DFT results

* V8Pd (I4/mmm), at 3 GPa: HSE theoretical band gap 0.00 eV
* TaPt$_2$Se$_4$Te$_2$ (C2/m): rev-vdW-DF2 theoretical band gap 0.00 eV
* Hf$_2$C (P$\bar{3}$m1), using the Ta$_2$C cell parameters: BEEF-vdW theoretical band gap 0.00 eV
* BaSr$_2$H$_3$O$_3$Br$_3$ (R3): TASK theoretical band gap 7.07 eV
* hexagonal VB$_2$, sheared by +3% between the [0001] and [1$\bar{1}$00] axes: LDA theoretical band gap 0.00 eV; vs measured: unstrained VB2 (P6/mmm): band gap 0 eV (a metal, no gap)
* C40 NbSi$_2$: HSE theoretical band gap 0.00 eV; vs measured: band gap 0 eV (a metal, no gap)
* CsC$_2$N$_2$Br (R$\bar{3}$m): GGA-PBEsol theoretical band gap 5.38 eV
* Be$_3$ZnSeTe$_3$ (Pm), biaxially strained by +1% in the (100) plane: HSE theoretical band gap 2.34 eV
* Co$_2$PdSi$_2$ (P4/mbm): HSE theoretical band gap 0.00 eV
* HgNi (Pm$\bar{3}$m), biaxially strained by -2.25% in the (001) plane: HISS theoretical band gap 0.00 eV
* B6Si (R-3m): rSCAN theoretical band gap 0.00 eV; vs measured: B6Si (Pnnm): band gap 0.5 eV (approximate)
* ZnSe, biaxially strained by -2% in the (110) plane: revPBE0 theoretical band gap 3.18 eV; vs measured: unstrained ZnSe (F-43m): band gap 2.6 eV (0 K)
* NbTiMoS$_6$ (P3m1): HSE06+D3(BJ) theoretical band gap 0.00 eV
* CsRbAu$_2$O$_4$ (Amm2), P = 2 GPa: DD-r2SCANH theoretical band gap 4.65 eV
* TiNb$_2$Al (P4$_2$/mmc): GGA-PBEsol theoretical band gap 0.00 eV
* GaAlSeS (P3m1), biaxially strained by -2% in the (0001) plane: GW (G0W0@r2SCAN) theoretical band gap 2.54 eV
* In2GaN2As (P3m1): HSEsol theoretical band gap 0.00 eV
* Li$_3$VO$_4$ (I$\bar{4}$2m): r²SCAN theoretical band gap 4.46 eV; vs measured: Li3VO4 (Pmn21): optical gap 3.87 eV (single crystal, UV-visible transmission edge)
* Sc$_3$AsS$_2$ (Immm): HSEsol theoretical band gap 0.00 eV
* BaSr$_3$Ni$_4$Si$_4$ (I4mm): optPBE-vdW theoretical band gap 0.00 eV
* La$_2$O$_2$BrI (P4mm): HSE theoretical band gap 4.85 eV
* BaSr$_3$Pd (Pm$\bar{3}$m): LAK theoretical band gap 0.00 eV
* ReWSe$_2$Te$_2$ (P3m1): LDA theoretical band gap 0.00 eV
* Al2NP (Pmn21), +2% biaxial strain in the (001) plane: r²SCAN theoretical band gap 0.65 eV